Calculated properties

formula  space group  system  functional  result  measured
Al2GaP3  #9  biaxially strained by +3% in the (001) plane  GGA-PBEsol  volume 21.3 Å³/atom  -
W3S5Se  -  isolated sheet, uniaxially strained by +0.75% along a shortest lattice vector  r²SCAN  lattice constant a 3.229 Å; lattice constant b 16.61 Å; mean distance to the nearest neighbour 2.420 Å; height between the outermost atoms 3.290 Å; shortest distance from S to its first shell of neighbours 2.401 Å; longest distance from S to its first shell of neighbours 2.420 Å  -
Fe2CoPd  P4/mmm  -0.5% biaxial strain in the (001) plane  CHGNet 0.3.0 (machine-learned potential)  energy relative to the unstrained cell 0.109 meV/atom; mean in-plane stress, positive in tension -0.276 GPa  -
Ge2SbGaTe5  #156  -  rev-vdW-DF2  density of states within about 0.2 eV of the Fermi level 0.280 states/eV per atom  -
pyrite-type RuS2  #205  initially in the pyrite phase  r2SCAN+D3(BJ)  volume 14.7 Å³/atom  volume 14.72 Å³/atom (diffraction)
VNi3Te8  -  sheet, +1.5% biaxial strain in its plane  GGA-PBEsol  density of states within about 0.2 eV of the Fermi level 0.686 states/eV per atom; spin polarisation near the Fermi level 22.54 %; largest spin moment on one atom 1.241 μB; energy relative to the unstrained cell 0.859 meV/atom; mean in-plane stress, positive in tension 0.350 N/m  -
beta1-NiZn  -  uniaxial strain ε = -3% along [100]  GGA-PBEsol  lattice constant c 3.319 Å; density 9.034 g/cm³; mean distance to the nearest neighbour 2.488 Å; shortest distance from Ni to its first shell of neighbours 2.488 Å; longest distance from Ni to its first shell of neighbours 2.655 Å; mean transverse strain 1.135 %  unstrained NiZn (L1_0, P4/mmm): a = 2.76, c = 3.22 Å (small primitive tetragonal cell)
Li3Co4SbO8  #12  -  PBE+U  lattice constant a 10.27 Å; lattice constant b 6.138 Å; lattice constant c 6.146 Å; β of the conventional cell 125.5 °  -